Calculated properties

1. C₂N₂S in Fmm2: r2SCAN+D4 volume 20 Å³ per atom [measured: C2N2S (Pbca): volume 18.88 Å³/atom (diffraction)]
2. TlTcO3 in Fd-3m: PBEsol volume 14 Å³ per atom
3. Hf(TeO3)2 in P21/c: PBE volume 19 Å³ per atom
4. CuFeF₆ in R3̄: PBE net magnetic moment 0.4 μB per atom
5. NaAuS in Cmcm: r2SCAN+rVV10 formation energy -0.7 eV per atom
6. TcAlB in Cmcm: r2SCAN volume 11 Å³ per atom
7. rock-salt scandium nitride: r2SCAN+rVV10 density 4.33 g/cm³, cohesive energy 6.76 eV/atom [measured: density 4.21 g/cm³ (cubic, theoretical density), cohesive energy 6.7 eV per atom (rock-salt)]
8. K₂TeSe₃ in Cc: r2SCAN+rVV10 density 3.62 g/cm³, cohesive energy 2.90 eV/atom
9. Ba₇Mn₁₆P₁₆ in P4/mmm: r2SCAN volume 21 Å³ per atom
10. TlY₂Cl₇ in P1: HSE06 calculated least direct gap 5.47 eV, density 3.43 g/cm³ [measured: TlY2Cl7 (phase not stated): density 3.77 g/cm³ (single crystal, 5% Ce-doped)]
11. delafossite LaCuO₂ in R3̄m: r2SCAN+D4 volume 18 Å³ per atom [measured: volume 18.10 Å³/atom (diffraction)]
12. lutetium tellurate in P2₁2₁2₁: r2SCAN density 8.38 g/cm³, energy above competing phases -83 meV/atom, cohesive energy 5.86 eV/atom
13. K₂Ba₂V₃F₁₂ in R3̄: r2SCAN+U (remark: the magnetic order is undecided) net magnetic moment 0.2 μB per atom
14. FePdF6 in R-3: r2SCAN+U largest atomic moment 3.99 μB, magnetisation 0.46 T
15. Cu₆CrO₈Cl in Fm3̄m: r2SCAN formation energy -1.0 eV per atom
16. uranium trioxide in P2/m: r2SCAN+rVV10 density 7.58 g/cm³, energy above competing phases 82 meV/atom, cohesive energy 6.80 eV/atom [measured: UO3 (phase not stated): density 7.29 g/cm³ (288 to 298 K)]
17. CaAlAsS in P3m1: r2SCAN volume 23 Å³ per atom
18. uranium dioxide in Pnma: r2SCAN formation energy -3.5 eV per atom [measured: UO2 (Fm-3m): formation enthalpy -3.904 eV/atom (293 K)]
19. CdClF in Imma: r2SCAN net magnetic moment 0.0 μB per atom
20. CaAlO(BO3) in P-6: r2SCAN formation energy -3.1 eV per atom
21. SrIn₄ in Pnnm: r2SCAN net magnetic moment 0.0 μB per atom
22. ThV2O6 in P4/mmm: r2SCAN calculated band gap 0.0 eV
23. CsMnF4 in Pbam: a test of r2SCAN's magnetic order (no splitting calculated) mean altermagnetic splitting in HSE06 0.000 eV
24. Rb₅BiO₅ in P1: r2SCAN volume 23 Å³ per atom